| Compound | Symmetry | Case | lab value | Functional | Remark | Result |
|---|---|---|---|---|---|---|
| Zn2MoO4(TeO3) | P21 | with r2SCAN cell and atomic positions | - | HSE06 hybrid DFT | - | calculated Eg 4.81 eV |
| calcite-type CdCO3 | - | - | - | SCAN | - | modulus of elasticity in shear (isotropic) 35.3 GPa; isotropic modulus of elasticity E 95.4 GPa; Poisson coefficient ν in the isotropic approximation 0.352; second-order elastic constant C11 195 GPa; second-order elastic constant C12 101 GPa; second-order elastic constant C13 81.4 GPa |
| Sn2P2Se6 | P21/c | - | a = 6.81, b = 7.679, c = 11.706 Å (diffraction structure determination, on the paper's own axes) | HSE06 hybrid DFT | - | unit cell dimension a 6.872 Å; unit-cell edge length b 7.970 Å; length of lattice vector c 11.973 Å; unit-cell angle β 124.40 degrees |
| full-Heusler Mn2VGa | - | - | a = 5.905 Å (L21, 298 K) | rev-vdW-DF2 | - | unit cell dimension a 5.775 Å |
| monazite CePO4 | - | - | formation enthalpy -1939 kJ/mol, or -3.349 eV/atom (monoclinic) | PBE0 | - | ΔEf -3.20 eV/atom |
| Fe3Si | Fm-3m | - | ordered moment 1.35 μB (DO3 ordered, for Fe, polarized neutron diffraction) | B3LYP | - | spin magnetic moment of Fe 2.91 μ_B |
| Na2Zn3(SeO3)4 | C2/c | - | - | PBE+D3 | - | ΔEf -1.22 eV/atom |
| monoclinic double perovskite Sr2YbNbO6 | - | - | - | PBE0 | - | calculated Eg 5.70 eV |
| C40 CrSi2 | P6222 | - | formation enthalpy -23 kcal/mol, or -0.332 eV/atom (298 K) | B3LYP | - | ΔEf 0.20 eV/atom |
| Ag5IO6 | R-3c | - | - | revPBE+D3 | - | ΔEf -0.10 eV/atom |
| orthorhombic Al2W3O12 | - | - | - | rVV10 | without LO-TO splitting | highest Γ-point phonon frequency 1014 1/cm |
| orthoferrite YFeO3 | - | - | - | PBE0 | - | ΔEf -2.78 eV/atom |